Calculated properties

compound & space group & case & method & remark & result & measured \\
\hline
monoclinic La3YAu4Pb4 & C2/m & - & r2SCAN & - & mean atomic volume 27.0 Å³/atom & - \\
BiSb3S2Se2Te2 & Cm & - & HSE06+D3(BJ) & doubtful: the gap is so narrow that the bands may be crossed or inverted & calculated minimum direct band gap 0.141 eV & - \\
C2H8CdI2N4Se2 & P21/c & - & SevenNet-l3i5+D3(BJ) (machine-learned potential) & without LO-TO splitting & top zone-centre optical mode 3470 1/cm & - \\
Cs2AgRhF6 & Fm-3m & - & PBEsol+DMFT & - & largest long-lived d-shell local moment in the paramagnetic state 0.037 Bohr magnetons; largest instantaneous d-electron local moment 0.807 Bohr magnetons & - \\
orthorhombic Ba3Ge2Si2 & Immm & under an applied pressure of 6 GPa & r2SCAN & - & largest Si–ligand distance in the first coordination shell 2.409 Å; relative change in volume ΔV/V0 -10.75 % & - \\
tetragonal K2LiScBr6 & I4/m & - & PBEsol & doubtful & reciprocal of the direction-averaged inverse hole effective mass 1.586 m_0 & - \\
monoclinic C2F6Se & P21/m & under an applied pressure of 3 GPa & G0W0+BSE & - & binding energy of the lowest zero-momentum exciton 3.024 eV; n(589 nm) with excitonic effects 1.616 & - \\
rhombohedral COSe & R3m & - & HSE06+D3 & - & calculated bandgap energy 5.30 eV & - \\
La2GeBr2 & R-3m & - & optB88-vdW & without LO-TO splitting & top zone-centre optical mode 180 1/cm & - \\
monoclinic MnPdPt2Ni2 & P2/m & in the MnFePt2Ni2 lattice & r2SCAN & - & net magnetic moment μ 0.00 Bohr magnetons per atom & - \\
monoclinic Ca2LaInS4 & P2/m & - & SCAN+rVV10 & - & mean atomic volume 25.3 Å³/atom & - \\
Mg3Hg3S4Se2 & P3m1 & - & PET-OMAD-S (machine-learned potential) & - & formation energy -0.75 eV/atom & - \\
tetragonal Sc2Hf2CoIrCu2 & P-4m2 & +1.5% biaxial strain parallel to (100) & r2SCAN & - & mean atomic volume 16.7 Å³/atom & - \\
Pb2Y2ZnW2O12 & R-3 & +0.5% biaxial strain in the (0001) plane & PBEsol & - & electron band mass 1.62 m_0 & - \\
tetragonal Cu3PSe4 & I-42m & - & HSE06 & - & calculated minimum direct band gap 1.301 eV; reciprocal of the direction-averaged inverse hole effective mass 0.310 m_0 & Cu3PSe4 (Pmn21): band gap 1.35 eV (optical band gap) \\
monoclinic HfZrTiS3Se3 & Cm & - & r2SCAN+D3(BJ) & - & mean atomic volume 22.8 Å³/atom & - \\